DFT results

crystal  symmetry  case  method  remark  result  experiment
MoSb2O6(SO4)2  R-3  -  r²SCAN+rVV10  -  density 4.53 g/cm³; energy above competing phases 33 meV/atom; cohesive energy 4.53 eV/atom  -
trigonal titanium oxide (Ti3O)  P-31c, no. 163  (11-23) surface plane  DFT (r2SCAN)  -  surface energy 2.1 J/m2  -
ZrWMo  Imma  (211) surface  DFT-PBEsol  -  work function 4.0 eV  -
orthorhombic W10Ge10Si9  Amm2, no. 38  -  DFT (r2SCAN)  -  shear modulus 144 GPa; Young's modulus 349 GPa  -
orthorhombic beryllium nickel aluminum oxide (BeNiAl4O8)  Cmc21, no. 36  -  r²SCAN+U  -  net magnetic moment 0.0 μB/atom  -
hexagonal barium telluride (BaTe)  P63/mmc, no. 194  -  r²SCAN+rVV10  -  formation energy -2.1 eV/atom  BaTe (Fm-3m): formation enthalpy -269.6 kJ/mol
monoclinic lithium aluminum hafnium oxide (Li3AlHfO5)  Cm, no. 8  neutral V_O  DFT (r2SCAN)  -  change of the net moment by a vacancy 0.00 μB  -
cubic Na3La(O2)3 (310) surface  P213, no. 198  -  DFT (r2SCAN)  -  surface energy 0.6 J/m2  -
Ta37Se30  Pm  -  r²SCAN+D4  -  formation energy -0.7 eV/atom  -
monoclinic Sm2OS2  P21/c, no. 14  -  GW (G0W0 from r²SCAN)  4f levels left out  calculated band gap 4.0 eV  -
monoclinic barium tin sulfide (BaSnS2)  P21/c, no. 14  -  HSE06+D3  -  volume 28 Å³/atom  volume 28.57 Å³/atom (diffraction)
SrPb2Hf2S7  Cmc21  S vacancy  the study of a defect in DD-RSH-CAM (with r²SCAN's lattice and size correction)  -  defect's donor level by DD-RSH-CAM, below the conduction-band bottom 0.47 eV; defect's deepest level by DD-RSH-CAM, from the nearer band edge 0.47 eV  -
tetragonal gallium iridium oxide (GaIr2O6)  P42/mnm, no. 136  (110) surface plane  DFT (r2SCAN)  -  surface energy 1.6 J/m2  -
triclinic Sn7Ge15IrO44(AsO4)  P1, no. 1  -  r²SCANh  -  calculated band gap 2.0 eV  -
orthorhombic lithium tantalum oxide (Li3TaO4)  Pmn21, no. 31  -  an optimally tuned hybrid with spin-orbit coupling  -  calculated band gap 8.4 eV  Li3TaO4 (alloy, Fm-3m): band gap 4.65 eV
BaLaPt2Si6  P4mm  -  DFT (r2SCAN)  -  shear modulus 63 GPa; Young's modulus 159 GPa  -